Calculated properties

vanadium oxide (V3O4) (P2/c) / r²SCAN / cell volume per atom: 10.2 Å³/atom
titanium ruthenium silicide (Ti2Ru2Si) (P2_1/m) / r²SCAN / cell volume per atom: 14.1 Å³/atom
OsSb2O6 (C2/c) / r²SCAN / cell volume per atom: 12.6 Å³/atom
strontium calcium silicide (SrCaSi) (F-43m) / LAK / cell volume per atom: 33.9 Å³/atom; vs experiment: SrCaSi (Pnma): volume = 30.63 Å³/atom (diffraction)
lanthanum hafnium niobium oxide (LaHfNbO5) (P2_1) / r²SCAN / cell volume per atom: 13.2 Å³/atom
Ge3S5 (C222_1) / r2SCAN+rVV10 / cell volume per atom: 23.5 Å³/atom
nickel palladium oxide (NiPd2O3) (Pmm2) / r2SCAN+U / cell volume per atom: 11.6 Å³/atom
neodymium titanium antimonide (NdTi5Sb) (R3m) / r²SCAN / cell volume per atom: 21.8 Å³/atom
TiVO4(NO3) (Pbca) / r2SCAN+rVV10 / cell volume per atom: 13.7 Å³/atom
aluminum sulfide (Al2S3) (R3m), non-spin-polarized / r2SCAN+rVV10 / cell volume per atom: 19.5 Å³/atom
Nb2SeS2 (P2_1/c) / r2SCAN+rVV10 / cell volume per atom: 18.7 Å³/atom
copper zinc oxide (Cu2ZnO2) (P2_1) / r²SCAN / cell volume per atom: 12.1 Å³/atom
copper vanadium sulfide (Cu3VS3) (Cm) / r2SCAN+rVV10 / cell volume per atom: 17.7 Å³/atom
ZnB4Sb3 (P2) / r2SCAN+rVV10 / cell volume per atom: 17.4 Å³/atom
HfSiF8 (Cccm) / r2SCAN+rVV10 / cell volume per atom: 12.7 Å³/atom
Ti2VNi9 intermetallic (P-6m2) / r²SCAN / cell volume per atom: 11.2 Å³/atom
yttrium tantalum nitride (YTaN) (R-3m) / r²SCAN / cell volume per atom: 16.4 Å³/atom
niobium chromium carbide (NbCr2C2) (Cmcm) / r²SCAN / cell volume per atom: 11.0 Å³/atom
GeWO4 (C2/m) / HSE06 / cell volume per atom: 10.1 Å³/atom
cerium iron beryllium boride (CeFe2BeB5) (Imm2) / r²SCAN / cell volume per atom: 9.4 Å³/atom
Ti2ZrFe2Ba3Ge2N6 (P4/nmm) / PBEsol / cell volume per atom: 15.5 Å³/atom
W2Be2C3 (P63/mmc) / r²SCAN / cell volume per atom: 8.8 Å³/atom
lanthanum bismuth oxide (LaBiO2) (Cccm) / r²SCAN / cell volume per atom: 21.3 Å³/atom
LiBe3AlC2H2 (P63mc) / r²SCAN / cell volume per atom: 8.8 Å³/atom